First-principles data

[PBEsol] CdIn2SnN4 [I-42m], on the lattice of CdIn2GeN4 (remark: without LO-TO splitting): highest-frequency Γ mode without LO–TO splitting = 685 cm⁻¹
[r²SCAN] MgZnO2 [P-3m1], P = 5 GPa: unit-cell edge length a = 2.969 Å, c = 14.56 Å, volumetric mass density = 5.452 g/cm3, average nearest-neighbor distance = 2.094 Å, shortest O–X distance (X in the first shell) = 2.074 Å, longest O–X distance (X = first-shell neighbor) = 2.122 Å
[r²SCAN] Rb4AlGa3Si2Ge2 [Imm2], +2.4% [001] uniaxial strain: unit-cell edge length a = 4.207 Å, b = 23.11 Å, c = 7.495 Å, volumetric mass density = 3.552 g/cm3, average nearest-neighbor distance = 2.892 Å, shortest Rb–X distance (X in the first shell) = 3.774 Å
[r²SCAN] In4As3Sb [R3m], -1.5% biaxial strain in the (0001) plane: strain energy = 4.831 meV atom⁻¹, avg. in-plane stress (+ = tension) = -1.748 GPa
[r²SCAN] Sr2Ta2O7 [Cmcm], P = 20 GPa: unit-cell edge length a = 3.879 Å, b = 25.13 Å, c = 5.502 Å, volumetric mass density = 8.037 g/cm3, average nearest-neighbor distance = 1.986 Å; vs experiment: Sr2Ta2O7 (Cmcm): a = 3.938, b = 27.199, c = 5.693 Å (on the paper's own axes)
[PBEsol] Mg2SnSiN4 [I-4]: elastic stiffness constant C13 = 130.1 GPa, elastic stiffness constant C33 = 184.7 GPa, elastic stiffness constant C44 = 123.2 GPa, Hill-averaged Poisson ratio = 0.284, polycrystalline longitudinal sound velocity = 7.686 km s⁻¹, S-wave velocity of the polycrystalline material = 4.222 km s⁻¹
[LDA] LiNbO3-type ZnTiO3 [R3c]: cell volume per atom = 9.9 Å3/atom
[r2SCAN+D3(BJ)] InAl3AsSb3 [Pm]: CBM effective mass = 0.12 m_0
[PBEsol] TiNi [Pmma], on the lattice of TiPd (remark: without LO-TO splitting): highest-frequency Γ mode without LO–TO splitting = 190 cm⁻¹
[HSE06] Hf2TiS6 [C2/m]: theoretical lowest direct band-gap energy E_dir = 1.365 eV
[r²SCAN] Ti4Ir3PtGe4 [P-43m]: volumetric mass density = 9.958 g/cm3, average nearest-neighbor distance = 2.562 Å, unit-cell edge length a = 5.935 Å, average nearest-neighbor distance around Pt (CN = 8) = 2.598 Å, average nearest-neighbor distance around Ir (CN = 8) = 2.561 Å
[HSE06] Ag2In2Se3S [Pm]: cell volume per atom = 27.8 Å3/atom
[SG4] Ti2Pt2NiCuAl2 [P-4m2], -3% uniaxial deformation along [001], cell otherwise fixed: mean density of states in a window of roughly ±0.2 eV centred on EF = 0.615 states/eV per atom, strain energy = 8.517 meV atom⁻¹, stress along the uniaxial loading direction (positive for tension) = -6.564 GPa
[r2SCANh] Ga2PbBr6 [R3], -4.5% biaxial (0001) strain at constant perpendicular cell length: theoretical lowest direct band-gap energy E_dir = 3.696 eV
[HSE06] CoPt3O6 [Cmmm], P = 8 GPa (remark: not the ground state): unit-cell edge length a = 6.979 Å, b = 9.800 Å, c = 3.122 Å, volumetric mass density = 11.51 g/cm3, average nearest-neighbor distance = 1.986 Å, shortest O–X distance (X in the first shell) = 1.949 Å
[vdW-DF3-opt1] Ti2N2O [I4/mmm]: elastic stiffness constant C33 = 253.3 GPa, elastic stiffness constant C44 = 27.67 GPa, Hill-averaged Poisson ratio = 0.394